Simulation summary

Task: estimate the HSE06 result for In5CdLa (P4/mmm).
Answer: computed bandgap energy 0.00 eV

Q: What does HSE12s give for GeH3F (P21/c)?
A: The computed bandgap energy is 7.23 eV.

Task: estimate the HSE06+D3 result for Kr (P63/mmc).
Answer: computed bandgap energy 8.65 eV
In the lab, Kr (Fm-3m) shows a band gap of 11.6 eV (exciton series limit in absorption and reflection).

Task: estimate the r2SCAN result for GaAgTe2 (P-4m2) (remark: doubtful: the gap is so narrow that the bands may be crossed or inverted).
Answer: computed bandgap energy 0.05 eV
As measured, GaAgTe2 (chalcopyrite, I-42d) has a band gap of 1.32 eV (300 K).